revPBE+D3 gives chalcopyrite CuAlS2 (I-42d) an isotropic modulus of rigidity of 33.6 GPa, an orientation-averaged Young's modulus of 89.9 GPa, a Poisson's ratio (polycrystalline average) of 0.337, a stiffness matrix element C11 of 118 GPa, a stiffness matrix element C12 of 76.5 GPa and a stiffness matrix element C13 of 79.8 GPa.
PBEsol predicts that C15 ZrCr2 has an isotropic modulus of rigidity of 56.5 GPa, an orientation-averaged Young's modulus of 154 GPa, a Poisson's ratio (polycrystalline average) of 0.367, a stiffness matrix element C11 of 265 GPa, a stiffness matrix element C12 of 159 GPa and a stiffness matrix element C13 of 159 GPa.
revTPSS gives zirconium disilicide (Cmcm, No. 63) an isotropic modulus of rigidity of 105 GPa, an orientation-averaged Young's modulus of 250 GPa, a Poisson's ratio (polycrystalline average) of 0.191, a stiffness matrix element C11 of 250 GPa, a stiffness matrix element C12 of 83.5 GPa and a stiffness matrix element C13 of 99.1 GPa. In the lab, it shows a Young's modulus of 263 GPa (293 K) and a Poisson's ratio of 0.22.
LAK gives Cr (Im-3m) an isotropic modulus of rigidity of 139 GPa, an orientation-averaged Young's modulus of 310 GPa, a Poisson's ratio (polycrystalline average) of 0.116, a stiffness matrix element C11 of 348 GPa, a stiffness matrix element C12 of 28.2 GPa and a stiffness matrix element C13 of 28.2 GPa. As measured, it has a shear modulus of 115.3 GPa (bcc), a Young's modulus of 290 GPa (wire), a Poisson's ratio of 0.21 (polycrystal, 295 K), a C11 of 350 GPa (bcc) and a C12 of 66 GPa (single crystal).
optB86b-vdW predicts that wurtzite cadmium sulphide (P63mc, No. 186) has an isotropic modulus of rigidity of 15.4 GPa, an orientation-averaged Young's modulus of 42.3 GPa, a Poisson's ratio (polycrystalline average) of 0.378, a stiffness matrix element C11 of 79.5 GPa, a stiffness matrix element C12 of 50.4 GPa and a stiffness matrix element C13 of 43.1 GPa. Measurements on it find a shear modulus of 15 GPa (hexagonal, 293 K, polycrystal average from single-crystal data), a Young's modulus of 45 GPa, a Poisson's ratio of 0.364 (isotropic average of measured elastic constants), a C11 of 84.3 GPa (wurtzite), a C12 of 54 GPa (greenockite, single crystal, 298 K) and a C13 of 46.16 GPa (hexagonal, single crystal, 298 K).
RPBE predicts that rock-salt SrSe (Fm-3m) has an isotropic modulus of rigidity of 25.0 GPa, an orientation-averaged Young's modulus of 61.2 GPa, a Poisson's ratio (polycrystalline average) of 0.223, a stiffness matrix element C11 of 80.3 GPa, a stiffness matrix element C12 of 15.2 GPa and a stiffness matrix element C13 of 15.2 GPa.
r2SCAN predicts that tetragonal zircon BVO has an isotropic modulus of rigidity of 38.6 GPa, an orientation-averaged Young's modulus of 105 GPa, a Poisson's ratio (polycrystalline average) of 0.359, a stiffness matrix element C11 of 205 GPa, a stiffness matrix element C12 of 45.6 GPa and a stiffness matrix element C13 of 90.6 GPa.
revTPSS predicts that cubic Laves phase LaAl2 (Fd-3m) has an isotropic modulus of rigidity of 49.7 GPa, an orientation-averaged Young's modulus of 121 GPa, a Poisson's ratio (polycrystalline average) of 0.220, a stiffness matrix element C11 of 151 GPa, a stiffness matrix element C12 of 33.1 GPa and a stiffness matrix element C13 of 33.1 GPa. In the lab, LaAl2 (Fd-3m) shows a C11 of 144 GPa.
r2SCAN+rVV10 gives chalcopyrite-type zinc germanium phosphide an isotropic modulus of rigidity of 55.4 GPa, an orientation-averaged Young's modulus of 137 GPa, a Poisson's ratio (polycrystalline average) of 0.237, a stiffness matrix element C11 of 138 GPa, a stiffness matrix element C12 of 60.4 GPa and a stiffness matrix element C13 of 62.4 GPa.
rVV10 predicts that B1 barium selenide has an isotropic modulus of rigidity of 22.2 GPa, an orientation-averaged Young's modulus of 56.0 GPa, a Poisson's ratio (polycrystalline average) of 0.259, a stiffness matrix element C11 of 90.4 GPa, a stiffness matrix element C12 of 13.0 GPa and a stiffness matrix element C13 of 13.0 GPa.
r2SCANh gives Mg7Si4O14(OH)2 (C2, No. 5) an isotropic modulus of rigidity of 98.6 GPa, an orientation-averaged Young's modulus of 243 GPa and a Poisson's ratio (polycrystalline average) of 0.230.
HSE06+D3 predicts that half-Heusler titanium nickel tin (F-43m, No. 216) has an isotropic modulus of rigidity of 85.8 GPa, an orientation-averaged Young's modulus of 218 GPa, a Poisson's ratio (polycrystalline average) of 0.269, a stiffness matrix element C11 of 278 GPa, a stiffness matrix element C12 of 96.7 GPa and a stiffness matrix element C13 of 96.7 GPa. Measurements on it find a shear modulus of 67.5 GPa (half-Heusler, isotropic polycrystal, printed as c44, RUS), a Young's modulus of 171.6 GPa (half-Heusler, polycrystal, hot-pressed, RUS) and a Poisson's ratio of 0.271 (half-Heusler, polycrystal, RUS).
BLYP predicts that chalcopyrite CdGeAs2 (I-42d) has an isotropic modulus of rigidity of 25.3 GPa, an orientation-averaged Young's modulus of 63.4 GPa, a Poisson's ratio (polycrystalline average) of 0.254, a stiffness matrix element C11 of 68.0 GPa, a stiffness matrix element C12 of 30.8 GPa and a stiffness matrix element C13 of 31.9 GPa. As measured, CdGeAs2 (I-42d) has a shear modulus of 29.5 GPa, a Young's modulus of 74 GPa, a Poisson's ratio of 0.315, a C11 of 98 GPa (single crystal), a C12 of 59.6 GPa (tetragonal, single crystal, 298 K) and a C13 of 59.7 GPa (chalcopyrite, single crystal, 290 K, ultrasonic wave velocity).
vdW-DF3-opt2 gives antifluorite Na2S (Fm-3m) an isotropic modulus of rigidity of 18.8 GPa, an orientation-averaged Young's modulus of 46.8 GPa, a Poisson's ratio (polycrystalline average) of 0.242, a stiffness matrix element C11 of 56.2 GPa, a stiffness matrix element C12 of 17.2 GPa and a stiffness matrix element C13 of 17.2 GPa. Experiment gives it a C11 of 81.4 GPa (antifluorite) and a C12 of 33.4 GPa (antifluorite).
PBE+U gives Bi2MnTe4 (R-3m) an isotropic modulus of rigidity of 10.1 GPa, an orientation-averaged Young's modulus of 24.6 GPa, a Poisson's ratio (polycrystalline average) of 0.216, a stiffness matrix element C11 of 54.7 GPa, a stiffness matrix element C12 of 16.7 GPa and a stiffness matrix element C13 of 6.2 GPa.
HSEsol gives pyrite-type platinum diarsenide an isotropic modulus of rigidity of 110 GPa, an orientation-averaged Young's modulus of 271 GPa, a Poisson's ratio (polycrystalline average) of 0.238, a stiffness matrix element C11 of 372 GPa, a stiffness matrix element C12 of 73.3 GPa and a stiffness matrix element C13 of 73.3 GPa.
BLYP predicts that sillenite-type bismuth silicon oxide has an isotropic modulus of rigidity of 14.3 GPa, an orientation-averaged Young's modulus of 38.1 GPa, a Poisson's ratio (polycrystalline average) of 0.332, a stiffness matrix element C11 of 77.8 GPa, a stiffness matrix element C12 of 17.8 GPa and a stiffness matrix element C13 of 17.8 GPa. Measurements on it find a shear modulus of 33 GPa, a Young's modulus of 84 GPa, a Poisson's ratio of 0.28, a C11 of 128 GPa (295 K) and a C12 of 29.7 GPa (cubic, single crystal, 298 K).
vdW-DF2 predicts that dicalcium cuprate (Immm, No. 71) has an isotropic modulus of rigidity of 56.0 GPa, an orientation-averaged Young's modulus of 143 GPa, a Poisson's ratio (polycrystalline average) of 0.274, a stiffness matrix element C11 of 170 GPa, a stiffness matrix element C12 of 27.8 GPa and a stiffness matrix element C13 of 41.2 GPa.
rev-vdW-DF2 predicts that B2 CuZn has an isotropic modulus of rigidity of 31.7 GPa, an orientation-averaged Young's modulus of 87.4 GPa, a Poisson's ratio (polycrystalline average) of 0.380, a stiffness matrix element C11 of 128 GPa, a stiffness matrix element C12 of 118 GPa and a stiffness matrix element C13 of 118 GPa. In experiments on it, the shear modulus is 36.9 GPa (298 K, Hill average of single-crystal elastic constants, ultrasonic), the Poisson's ratio is 0.356 (298 K, adiabatic, Hill average of single-crystal elastic constants, ultrasonic), the C11 is 127.9 GPa (beta-brass, single crystal, 298 K, ultrasonic pulsing) and the C12 is 109.7 GPa (298 K, adiabatic). In experiments on CuZn (bcc), the Young's modulus is 98.067 GPa (polycrystal).
vdW-DF2 gives C14 TiCr2 an isotropic modulus of rigidity of 58.7 GPa, an orientation-averaged Young's modulus of 159 GPa, a Poisson's ratio (polycrystalline average) of 0.353, a stiffness matrix element C11 of 277 GPa, a stiffness matrix element C12 of 131 GPa and a stiffness matrix element C13 of 136 GPa.
vdW-DF2 gives GdPdBi (F-43m, No. 216) an isotropic modulus of rigidity of 24.5 GPa, an orientation-averaged Young's modulus of 64.5 GPa, a Poisson's ratio (polycrystalline average) of 0.319, a stiffness matrix element C11 of 89.4 GPa, a stiffness matrix element C12 of 44.4 GPa and a stiffness matrix element C13 of 44.4 GPa. Experimentally, it has a Young's modulus of 102 GPa (half-Heusler, polycrystal, spark plasma sintered, PEM).
revTPSS predicts that rock-salt lanthanum monotelluride (Fm-3m, No. 225) has an isotropic modulus of rigidity of 22.5 GPa, an orientation-averaged Young's modulus of 59.8 GPa, a Poisson's ratio (polycrystalline average) of 0.330, a stiffness matrix element C11 of 155 GPa, a stiffness matrix element C12 of 10.5 GPa and a stiffness matrix element C13 of 10.5 GPa.
revTPSS gives B2 nitinol an isotropic modulus of rigidity of 34.3 GPa, an orientation-averaged Young's modulus of 96.7 GPa, a Poisson's ratio (polycrystalline average) of 0.411, a stiffness matrix element C11 of 203 GPa, a stiffness matrix element C12 of 169 GPa and a stiffness matrix element C13 of 169 GPa. In experiments on TiNi (Pm-3m), the Young's modulus is 83 GPa (austenite, approximate value), the Poisson's ratio is 0.33 (austenite), the C11 is 180 GPa (B2) and the C12 is 150 GPa (B2). In experiments on TiNi (phase not stated), the shear modulus is 27 GPa (parent (austenite) phase).
PBE+D3 gives magnetite (Fe3O4) (Fd-3m) (remark: D3 may have made this false) an isotropic modulus of rigidity of 54.5 GPa, an orientation-averaged Young's modulus of 148 GPa, a Poisson's ratio (polycrystalline average) of 0.359, a stiffness matrix element C11 of 238 GPa, a stiffness matrix element C12 of 144 GPa and a stiffness matrix element C13 of 144 GPa. When it is measured, the shear modulus is 60.3 GPa (magnetite, inverse spinel, single crystal, VRH average from single-crystal constants, GHz ultrasonic interferometry), the Young's modulus is 230.8 GPa (magnetite), the Poisson's ratio is 0.263 (cubic, polycrystal, 293 K), the C11 is 273 GPa (magnetite, single crystal, 298 K) and the C12 is 108 GPa (magnetite, spinel, single crystal, 298 K).
BLYP gives cobalt triphosphide (Im-3, No. 204) an isotropic modulus of rigidity of 108 GPa, an orientation-averaged Young's modulus of 250 GPa, a Poisson's ratio (polycrystalline average) of 0.158, a stiffness matrix element C11 of 274 GPa, a stiffness matrix element C12 of 45.8 GPa and a stiffness matrix element C13 of 45.8 GPa.
LAK predicts that terbium tetraboride (P4/mbm, No. 127) has an isotropic modulus of rigidity of 155 GPa, an orientation-averaged Young's modulus of 365 GPa, a Poisson's ratio (polycrystalline average) of 0.175, a stiffness matrix element C11 of 471 GPa, a stiffness matrix element C12 of 75.8 GPa and a stiffness matrix element C13 of 33.6 GPa.
r2SCAN gives NbRh3 (Pm-3m) an isotropic modulus of rigidity of 159 GPa, an orientation-averaged Young's modulus of 399 GPa, a Poisson's ratio (polycrystalline average) of 0.257, a stiffness matrix element C11 of 432 GPa, a stiffness matrix element C12 of 196 GPa and a stiffness matrix element C13 of 196 GPa.
PBEsol predicts that cubic perovskite potassium manganese fluoride has an isotropic modulus of rigidity of 28.3 GPa, an orientation-averaged Young's modulus of 74.7 GPa, a Poisson's ratio (polycrystalline average) of 0.321, a stiffness matrix element C11 of 120 GPa, a stiffness matrix element C12 of 44.1 GPa and a stiffness matrix element C13 of 44.1 GPa. Experiment gives KMnF3 (Pm-3m) a shear modulus of 30.96 GPa (cubic perovskite, 298 K, Hill average of single-crystal elastic constants, ultrasonic pulse), a Poisson's ratio of 0.294 (cubic perovskite, 298 K, Hill average of single-crystal elastic constants, ultrasonic pulse), a C11 of 114.6 GPa (cubic, single crystal, Brillouin scattering) and a C12 of 40.5 GPa (cubic, single crystal, Brillouin scattering).
rev-vdW-DF2 gives titanium nitride an isotropic modulus of rigidity of 196 GPa, an orientation-averaged Young's modulus of 480 GPa, a Poisson's ratio (polycrystalline average) of 0.225, a stiffness matrix element C11 of 622 GPa, a stiffness matrix element C12 of 125 GPa and a stiffness matrix element C13 of 125 GPa. In the lab, it shows a shear modulus of 173 GPa (Brillouin scattering), a Young's modulus of 345 GPa, a Poisson's ratio of 0.25, a C11 of 631 GPa (cubic) and a C12 of 165 GPa (cubic).
HSE06+D3 predicts that hauerite (MnS2) (Pa-3) (remark: D3 may have made this false) has an isotropic modulus of rigidity of 41.1 GPa, an orientation-averaged Young's modulus of 104 GPa, a Poisson's ratio (polycrystalline average) of 0.264, a stiffness matrix element C11 of 138 GPa, a stiffness matrix element C12 of 41.4 GPa and a stiffness matrix element C13 of 41.4 GPa.
B3LYP predicts that gamma′-trinickel aluminide has an isotropic modulus of rigidity of 81.5 GPa, an orientation-averaged Young's modulus of 210 GPa, a Poisson's ratio (polycrystalline average) of 0.291, a stiffness matrix element C11 of 230 GPa, a stiffness matrix element C12 of 137 GPa and a stiffness matrix element C13 of 137 GPa. Measurements on it find a shear modulus of 77.3 GPa (L1_2), a Young's modulus of 203.1 GPa (L1_2), a Poisson's ratio of 0.305 (cubic L12, ceramic, 300 K), a C11 of 230 GPa (L1_2, extrapolated to 0 K) and a C12 of 148 GPa (L1_2, single crystal, 298 K).
optB88-vdW predicts that AuGa2 (Fm-3m, No. 225) has an isotropic modulus of rigidity of 15.5 GPa, an orientation-averaged Young's modulus of 42.9 GPa, a Poisson's ratio (polycrystalline average) of 0.387, a stiffness matrix element C11 of 77.6 GPa, a stiffness matrix element C12 of 56.4 GPa and a stiffness matrix element C13 of 56.4 GPa.